{"compound": "Li2SnWO6", "space_group": "P4/m, tetragonal", "method": "r²SCAN", "ΔEf [eV per atom]": -2.08}
{"compound": "Al3PAs2", "space_group": "P3m1, trigonal", "system": "+1.2% biaxial strain in the (0001) plane", "method": "PET-OMAD-S (machine-learned potential)", "cell volume per atom [Å³/atom]": 22.4}
{"compound": "rutile tin dioxide", "system": "-1.2% biaxial strain in the (110) plane", "method": "GGA-PBE", "cell volume per atom [Å³/atom]": 12.4, "measured": "unstrained SnO2 (P42/mnm): volume = 11.92 Å³/atom (diffraction)"}
{"compound": "CuPt-ordered In0.5Ga0.5P", "space_group": "R3m, rhombohedral", "method": "GW (G0W0 from PBE)", "computed smallest valence-to-conduction band gap at the same k-point [eV]": 1.463, "measured": "band gap = 1.85 eV (CuPt-ordered, 298 K, ordered alloy, smallest gap observed)"}
{"compound": "SnReS2Se2", "space_group": "P3m1, trigonal", "method": "vdW-DF-C09", "cell volume per atom [Å³/atom]": 21.1}
{"compound": "Li2CdSnS4", "space_group": "Pmn21", "system": "+1.2% biaxial strain in the (001) plane", "method": "GGA-PBEsol", "distance from lithium to the furthest atom in its first coordination sphere [Å]": 2.461, "εzz (z normal to the (001) plane) [%]": -0.879}
{"compound": "CoPt2Si6", "space_group": "Immm, orthorhombic", "method": "GGA-PBE", "ΔEf [eV per atom]": -0.44}
{"compound": "ordered Ga0.5Al1.5O3", "space_group": "R3, rhombohedral", "system": "+2% uniaxial strain along [0001]", "method": "RPBE+D3", "computed smallest valence-to-conduction band gap at the same k-point [eV]": 4.837, "measured": "Ga0.5Al1.5O3 (alloy, R-3c): band gap = 7.88 eV (film, XPS energy-loss onset)"}
{"compound": "Li2Ca2SbAs", "space_group": "Pmm2, orthorhombic", "method": "GGA-PBE", "cell volume per atom [Å³/atom]": 23.9}
{"compound": "ordered KCl0.5Br0.5", "space_group": "R-3m, rhombohedral", "system": "-1% biaxial strain in the (0001) plane", "method": "PBE0@PBE", "computed VBM–CBM gap [eV]": 6.61}
{"compound": "LiPt2Sn", "space_group": "P63/mmc", "system": "-0.75% biaxial strain in the (0001) plane", "method": "r²SCAN", "εzz (z normal to the (0001) plane) [%]": 0.900}
{"compound": "CdCl2", "space_group": "P-3m1", "method": "r2SCAN+D3(BJ)", "structural energy difference relative to the R-3m form [meV/atom]": 0.96}